DFT results

[r²SCAN] MgZnO2 (Pna21), temperature: 300: r2SCAN Boltzmann-transport lattice thermal conductivity κ_l along the best-conducting direction at room temperature = 28.62 W/m·K, κ_L (avg., isotopically pure, 300 K, r2SCAN-BTE) = 27.11 W/m·K, 4ph scattering rate Γ_4ph normalised by the total rate for heat-carrying modes at room temperature (BTE with r2SCAN force constants) = 5.4 %, Λ_50 at room temperature (phonon BTE, r2SCAN) = 161.6 nm, κ_L along a at room temperature (BTE, r2SCAN) = 24.30 W/m·K, BTE-calculated b-direction phonon thermal conductivity κ_ph at room temperature in r2SCAN = 24.06 W/m·K
[r²SCAN] CaIr6Si4 (P-6m2): atomic volume = 14.7 A^3/atom
[r²SCAN+rVV10] Cs3NaAg2Si3Te9 (P213, No. 198): heat of formation = -0.52 eV per atom
[r²SCAN] TaW (Fd-3m), wavelength: 633, thickness: 10: CIE 1976 a,b chroma = 2, total solar absorptance of a smooth, flat surface = 36 %, visible light transmittance of a film 10 nm thick = 21 %, width of the spectral range with hyperbolic behavior = 0.00 eV, ΔR between polarizations at 633 nm = 0 points
[r²SCAN+rVV10] CsDyS2 (cesium dysprosium sulfide) (R-3m, No. 166): B_0 = 48 GPa
[r²SCAN] MnVO3 (Cc): magnetic moment = 0.00 Bohr magnetons per atom
[r²SCAN] Cu3Zn (Pm-3m), (221) surface: specific surface energy = 1.60 J/m^2
[r²SCAN] CaLa4O6 (calcium lanthanum oxide) (C2/m, No. 12): energy width ΔE of the transparent range above the lowest plasmon resonance = 0.00 eV, width of the spectral range with hyperbolic behavior = 1.08 eV, CIE 1976 a,b chroma = 41, CIE L* = 49, CIELAB a* = 20, b* (yellowness/blueness) = 35
[r²SCAN] Ca9Pd intermetallic (Cmcm, No. 63): ΔR between polarizations at 633 nm = 5 points, imaginary part of the interband dielectric function averaged over 800–2500 nm = 23.7, mean absorption cross section per unit volume of a small sphere in water at wavelengths from 700 to 1350 nm = 5.5 μm² per μm³, mean absorption cross section per unit volume of a small sphere in water at wavelengths from 400 to 700 nm = 74.1 μm² per μm³
[r²SCAN+rVV10] cubic ZnS: magnetic moment = 0.00 Bohr magnetons per atom
[r²SCAN+rVV10] CuAgAsP3 (P-1, No. 2): theoretical density = 5.26 g/cm³, atomisation energy per atom = 3.57 eV per atom
[HSE] CsTaB2O6 (Pmn21): calculated smallest direct gap = 5.27 eV
[r²SCAN] Zn2I3Br3 (C2, No. 5), (20-1) slab: specific surface energy = 0.16 J/m^2
[r²SCAN+U] γ-Fe2SiO4: shear modulus G = 66 GPa, Young's modulus E = 178 GPa [experiment: shear modulus = 73.6 GPa (ultrasonic interferometry); Fe2SiO4 (Pnma): Young's modulus = 141 GPa (296 K, from the bulk modulus and Poisson's ratio measured by Chung)]
[r²SCAN] Mg2AuAlO4 (P2/m): calculated Kane parameter E_p for the transition across the lowest direct bandgap = 0.00 eV
[r²SCAN] Ra2PbTiO6 (radium lead titanium oxide) (Fm-3m, No. 225): theoretical density = 9.11 g/cm³, energy relative to competing phases = 0 meV/atom, atomisation energy per atom = 5.32 eV per atom
[r²SCAN+rVV10] Cs2Au3 intermetallic (Immm, No. 71), (013) slab: specific surface energy = 0.53 J/m^2
[r²SCAN+U] MgCrP2O7 (C2) (remark: the magnetic order is undecided): magnetic moment = 0.00 Bohr magnetons per atom
[r²SCAN] Cu2ZnGeO4 (P2/m, No. 10): shear modulus G = 59 GPa, Young's modulus E = 159 GPa
[Boltzmann equation in PET-MAD, on a structure that the potential relaxed and DFT didn't] K4Tl4Al6Si6O24ClF (P23), temperature: 300: orientationally averaged κ_ph at room temperature from the BTE with MLIP force constants = 1.17 W/m·K, κ_L along the highest-κ_L direction (BTE, MLIP, 300 K) = 1.17 W/m·K, smallest principal value of the MLIP-based BTE lattice thermal conductivity tensor at room temperature = 1.17 W/m·K, ratio of κ_L along the most conductive direction to that along the least conductive at room temperature (Boltzmann transport, ML interatomic potential) = 1.00, mean lattice contribution to the thermal conductivity at room temperature with all elements monoisotopic (Boltzmann equation, machine-learnt potential) = 1.17 W/m·K, avg. phonon linewidth/frequency (300 K, BTE, ML potential) = 4.85 %
[r²SCAN] LiGeBS4 (I-4, No. 82): high-frequency dielectric constant ε_∞ (r2SCAN) = 5.27
[HSE] Sr2InO(OH)3 (R3m): calculated VBM–CBM gap = 2.15 eV
[HSE] Ag2ZnIn2S5 (silver zinc indium sulfide) (Cm, No. 8): calculated smallest direct gap = 1.24 eV
[r²SCAN] WRe2C (tungsten rhenium carbide) (P3m1, No. 156): heat of formation = 0.00 eV per atom
[the Wannier-Mott model (on r²SCAN's masses and permittivity)] HgCdAs2P2 (C2): Wannier-Mott exciton binding energy = 0.008 eV, Wannier-Mott exciton radius = 70.6 Å
[r²SCAN+rVV10] RhPS (R3), (21-31) surface (remark: may be polar): specific surface energy = 1.82 J/m^2
[GGA-PBEsol] PtHg2 (P4/mmm), (100) surface: electron work function = 4.42 eV
[r²SCAN] Cs2SnBr3F3 (P213, No. 198): theoretical density = 4.02 g/cm³, energy relative to competing phases = 42 meV/atom, atomisation energy per atom = 3.44 eV per atom
[Boltzmann equation in r²SCAN+rVV10] CdGe6Te7 (R3m): off-diagonal fraction κ_OD/κ_L at room temperature (BTE, r2SCAN) = 20.00 %, ratio of κ_L in the most conductive direction to that in the least conductive at room temperature (Boltzmann transport, r²SCAN) = 2.68, r2SCAN BTE phonon thermal conductivity κ_ph in the direction of poorest heat conduction at room temperature = 0.63 W/m·K, mean relative phonon linewidth at room temperature (BTE, r2SCAN) = 2.70 %, BTE-calculated mean phonon thermal conductivity κ_ph at room temperature using the r²SCAN functional = 1.34 W/m·K
[r²SCAN] AgGeSbSe3 (P21/c, No. 14): shear modulus G = 8 GPa, Young's modulus E = 19 GPa
[r²SCAN] Ta2IrAl3 intermetallic (P63/mmc, No. 194): magnetic moment = 0.00 Bohr magnetons per atom
[HSE] kesterite-type Cu2ZnGeTe4: calculated smallest direct gap = 0.73 eV